Simulation summary

orthorhombic ordered Ga0.5Al1.5O3 (space group Pmn21) was studied in r²SCAN, where its crystal density equals 4.27 g/cm3, its energy above the convex hull of competing phases equals 18 meV/atom and its cohesive energy E_c equals 6.05 eV atom⁻¹. monoclinic NaSbS2 (space group Cc) was studied in HSE06, where its calculated energy gap equals 1.66 eV. When NaSbS2 (monoclinic, C2/c) is measured, the band gap is 1.73 eV (powder, 300 K, UV-Vis diffuse reflectance). NaMg2PS (space group P3m1) was studied in r²SCAN, where its calculated energy gap equals 1.90 eV. Within r²SCAN+rVV10, trigonal CoPdS2Br2 (space group P-3m1) is found to have an average volume per atom of 21.4 A^3/atom.